Computed values

Crystal & Space group & Method & Atomic volume at 300 K with phonon contributions (PBEsol) [Å^3/atom] & measured \\
\hline
La3Si6N11 & P4bm, tetragonal & PBEsol, at 300 K with vibrations & 12.62 & volume = 12.59 Å³/atom (293 K, diffraction) \\
LaTiSbO6 & P6322, hexagonal & PBEsol, at 300 K with vibrations & 13.62 & - \\